Calculated properties

* Ir$_3$TeS (space group R3): r2SCAN cell volume per atom 17.9 A^3/atom
* Nb$_3$Ge (space group Cmcm): HSE06 calculated energy gap 0.00 eV [measured: Nb3Ge (Pm-3n): band gap 0 eV (a metal, no gap)]
* Rh$_4$Ni (space group R$\bar{3}$m): r2SCAN transverse elastic wave velocity in the polycrystal 3.527 km/s, Debye temperature Θ$_D$ from the average sound velocity 493.8 K
* Au4Al (space group Cmmm), (010) surface, 9.7 Å film: PET-OMAD-S (machine-learned potential) surface energy per unit area 1.03 J m⁻²
* Ba$_6$NiAu (space group P$\bar{3}$1c), (11$\bar{2}$0)-oriented surface, 7.7 Å thick layer: r2SCAN surface energy per unit area 0.44 J m⁻²
* CsLiI$_2$ (space group P4/nmm): GW (G0W0 from PBEsol) calculated energy gap 5.02 eV
* InGaAl2Se6 (space group Cm): PET-OMAD-S+D3(BJ) (machine-learned potential) cell volume per atom 22.9 A^3/atom
* Pt$_3$Au (space group R$\bar{3}$m), V$_\text{Au}^{0}$ defect, Pt-rich environment, 36 atoms per supercell: PET-OMat-S (machine-learned potential) defect formation enthalpy ΔH$_f$ 0.69 eV